crystal, space group, system, functional, result, lab value
SnGeO2F4, #14, -, G0W0@r2SCAN, calculated fundamental band gap from G₀W₀ 5.08 eV, -
La4GeN2, #63, -, r2SCAN, density 6.71 g/cm3; decomposition energy (negative if stable) 66 meV atom⁻¹; cohesive energy per atom 5.32 eV atom⁻¹; DOS at E_F 0.53 per eV per atom, -
Ni5Ce, #191, -, r2SCAN, formation energy per atom -0.30 eV atom⁻¹, "formation enthalpy -168 kJ/mol, or -0.291 eV per atom (by direct synthesis calorimetry)"
B3PS3, C2221, carriers: holes, "HSE06 with spin-orbit coupling where it matters, averaged at 300 K, over all directions", average hole effective mass (HSE06) 0.74 m₀, -
KAlTe2, I4/mcm, -, r2SCAN+rVV10, shear modulus μ 16 GPa; modulus of elasticity 39 GPa, -
Al2PdRh, #51, -, r2SCAN, formation energy per atom -1.00 eV atom⁻¹, -
HgCdGeSiP4, I-4, -, r2SCAN, density 5.12 g/cm3; cohesive energy per atom 3.10 eV atom⁻¹, -
HfThSr23Te7O48, #2, -, r2SCANh, mean atomic volume 14.9 Å3/atom, -
K2Zn2O3, P21/c, -, "the study of doping limits (r2SCAN, against HSE06's band edges)", p-type doping limit relative to the valence band maximum 0.23 eV; n-type dopability limit below the conduction-band minimum (CBM) -0.32 eV, -
Zn3CdAs4O14, #4, -, r2SCAN, density 4.96 g/cm3; decomposition energy (negative if stable) 21 meV atom⁻¹; cohesive energy per atom 4.04 eV atom⁻¹, -
Be7C2N2, Fd-3m, interstitial H, "r2SCAN, against HSE06's band edges", E_C − E_D 0.37 eV; E_A − E_V 1.94 eV; depth of the deepest CTL from the closest band edge 0.37 eV; H⁺ interstitial formation energy at the valence band edge 1.09 eV, -
PbHf3B4, #187, -, r2SCAN, bulk modulus B 183 GPa, -